First-principles data

Compound, Symmetry, observed, Method, Remark, Volume per atom [A^3/atom]
InS, No. 12, InS (Pnnm): volume = 23.29 Å³/atom (diffraction), CHGNet 0.3.0+D3(BJ) (machine-learned potential), doubtful: it relaxed to a cell whose proportions differ from the given one's by over 8%, 23.1
CaZnHf2O6, No. 123, -, DFT (PBEsol), -, 13.3